Computed values

SnAu₃Ag (Cmcm, orthorhombic) / r²SCAN / atomic volume 19.0 Å3/atom
Au₂K₃RbAs₂ (Pm, monoclinic) / r²SCAN+rVV10 / atomic volume 29.5 Å3/atom
InIrY₃ (Fmmm, orthorhombic) / r²SCAN / atomic volume 25.7 Å3/atom
Pt₂Pd₈Cr (C2/m, monoclinic) / r²SCAN / atomic volume 14.9 Å3/atom
Zr₄AmGd₃O₁₄ (R-3m, rhombohedral) / r²SCAN / atomic volume 13.5 Å3/atom
AuAg₃Pt₃ (P6₃/m, hexagonal) / r²SCAN / atomic volume 16.3 Å3/atom
Sr2Sb2S5 (P21/c) / r²SCAN+rVV10 / atomic volume 27.9 Å3/atom
AcGeF₇ (P2₁/m, monoclinic) / r²SCAN / atomic volume 15.2 Å3/atom
Mo₈W₃Ta (Immm, orthorhombic) / r²SCAN / atomic volume 15.9 Å3/atom
C15H19NO2S (P-1) / r²SCAN+rVV10 / atomic volume 9.0 Å3/atom
Cd₂CuK₃F₉ (C2/m, monoclinic) / r²SCAN+U / atomic volume 15.3 Å3/atom
NiIr3Ge4 (Pm) / r²SCAN / atomic volume 15.1 Å3/atom
AlLa₄ (I4/m, tetragonal) / r²SCAN / atomic volume 31.8 Å3/atom
ZnFe₂Hf₂ (Immm, orthorhombic) / r²SCAN / atomic volume 16.0 Å3/atom
BaMgFeF7 (P21/c) / r²SCAN+U / atomic volume 13.1 Å3/atom
Zr6PdAl2 (P-62m) / r²SCAN / atomic volume 20.9 Å3/atom
Au2InAlSe4 (I-4) / r²SCAN+rVV10 / atomic volume 25.5 Å3/atom
Ir₅Cr (Cmmm, orthorhombic) / r²SCAN / atomic volume 13.9 Å3/atom
AlCu₆Ca₁₂ (Im-3, cubic) / r²SCAN / atomic volume 28.3 Å3/atom
Mn₄Sb₃Te (P-6m2, hexagonal) / r²SCAN / atomic volume 22.6 Å3/atom
NpTl₃Cl₆ (P2₁/c, monoclinic) / r²SCAN+rVV10 / atomic volume 31.4 Å3/atom
PuTlNa₂Br₈ (P2/m, monoclinic) / r²SCAN+U / atomic volume 33.0 Å3/atom
C24H34O14 (P-1) / r²SCAN+rVV10 / atomic volume 8.6 Å3/atom
Mg4RhZn (I4/mcm) / r²SCAN / atomic volume 19.1 Å3/atom
AlZnCu₂Sr₂ (Ibam, orthorhombic) / r²SCAN / atomic volume 23.9 Å3/atom
Pd₄La₄Sr (I4/m, tetragonal) / r²SCAN / atomic volume 31.2 Å3/atom
Mg2Sb (I4/mmm) / r²SCAN / atomic volume 23.4 Å3/atom
GaRbAs (C2/m, monoclinic) / r²SCAN+rVV10 / atomic volume 28.7 Å3/atom
Sr2Ni4InGe3 (P-4m2) / r²SCAN / atomic volume 18.0 Å3/atom
Ca6Mg3Ag (P21/m) / r²SCAN / atomic volume 32.3 Å3/atom
Co₆VNb (R3m, rhombohedral) / r²SCAN / atomic volume 11.4 Å3/atom
Ti2Cu3 (I4/mmm) / r²SCAN / atomic volume 13.6 Å3/atom [measured: volume 13.77 Å³/atom (diffraction)]